Calculated properties

formula	space group	case	method	remark	result	experimental value
NaMg4LaP4	P2/m	-	PET-OMat-S+D3(BJ) (machine-learned potential)	without LO-TO splitting	top zone-centre optical mode 350 cm⁻¹	-
tetragonal GeBi₂Te₄	I-4m2	-	PBE	-	volume per atom 34.6 Å3/atom	GeBi2Te4 (R-3m): volume = 29.61 Å³/atom (diffraction)
AlB7P8	Fmm2	-	rev-vdW-DF2	doubtful	directional harmonic mean hole mass ⟨1/mh*⟩⁻¹ 0.488 m₀	-
orthorhombic ordered Sn₀.₂₅Ge₀.₂₅Si₀.₅O₂	Pmmm	-	PBE	-	min. optical phonon freq. at Γ (imag. as negative) -35.29 cm⁻¹; average high-frequency dielectric constant 4.061	-
tetragonal PbSi₃Ge₄	P-4m2	-	MACE-MPA-0 (machine-learned potential)	-	compression modulus 57 GPa	-
tetragonal AgNaCl₂	P4/mmm	(110) plane strained biaxially by +0.8%	PBEsol	without LO-TO splitting	top zone-centre optical mode 208 cm⁻¹	-
tetragonal Ti₂LaKO₆	P4/mmm	+2.4% shear deformation between [100] and [001]	PBEsol	-	E(ε) − E(0) 2.105 meV/atom; shear stress 2.389 GPa	-
hexagonal FeTe	P63/mmc	-	PBE	-	min. optical phonon freq. at Γ (imag. as negative) 112.8 cm⁻¹	-
hexagonal Al₉Fe₂Ba	P6/mmm	-	PBE	-	volume per atom 18.2 Å3/atom	-
tetragonal CoRuMoTi₃	P4mm	-	PBE	-	volume per atom 14.6 Å3/atom	-
trigonal ordered In₀.₅Ga₀.₅Sb	P3m1	-	PBEsol	without LO-TO splitting	top zone-centre optical mode 209 cm⁻¹	-
Ba3ZrTi2O9	P4mm	at 10 GPa	PBEsol	-	change in cell volume -5.204 %	-
tetragonal ordered Ba₀.₅Ca₀.₅TiO₃	I4mm	-	PBE	-	calculated direct band gap 2.144 eV	-
hexagonal Ag₃Pb₃AsP₂	P-6	-	PET-OMAD-S (machine-learned potential)	-	E_form 0.08 eV per atom	-
hexagonal GaZnTi₄C₂	P-6m2	-	vdW-DF2	-	electronic density of states near the Fermi level (within about 0.2 eV) 0.643 states/eV per atom	-
CdZnSn2O6	R3	-0.75% biaxial strain in the (10-10) plane	SevenNet-l3i5 (machine-learned potential)	-	volume per atom 12.6 Å3/atom	-
cubic Ni₄N	P-43m	-	PBE	-	E_form 0.20 eV per atom	-
Pb2ZrHfO6	P4mm	on the lattice of Pb2ZrTiO6	RPBE	-	calculated direct band gap 2.817 eV	-
TiMoGe2Si2	C2	-1.2% biaxial strain in the (100) plane	PET-OMat-S (machine-learned potential)	-	E(ε) − E(0) 5.036 meV/atom; mean in-plane stress σ∥ (positive = tensile) -4.579 GPa	-
triclinic ReSSe	P-1	(001) plane strained biaxially by +2%	HSE06@PBE	-	calculated direct band gap 1.603 eV	unstrained ReSSe (alloy, P-1): optical gap = 1.39 eV (exciton peak in optical absorption)
orthorhombic ordered Ga₀.₇₅Al₀.₂₅P	Amm2	(001) plane strained biaxially by -1.5%	GFN1-xTB (tight binding)	-	E(ε) − E(0) 3.387 meV/atom; mean in-plane stress σ∥ (positive = tensile) -1.671 GPa	-
Ta2O5	C2/m	+2% biaxial strain in the (100) plane	PET-OMat-S (machine-learned potential)	-	volume per atom 19.2 Å3/atom	unstrained Ta2O5 (Pmmm): volume = 12.73 Å³/atom (diffraction)
B2 AlCo	Pm-3m	-	PBEsol	-	compression modulus 194 GPa	bulk modulus = 162 GPa
orthorhombic AlYO₃	Imma	(001) plane strained biaxially by +1%	HSE06@PBE	-	calculated energy band gap 6.35 eV	-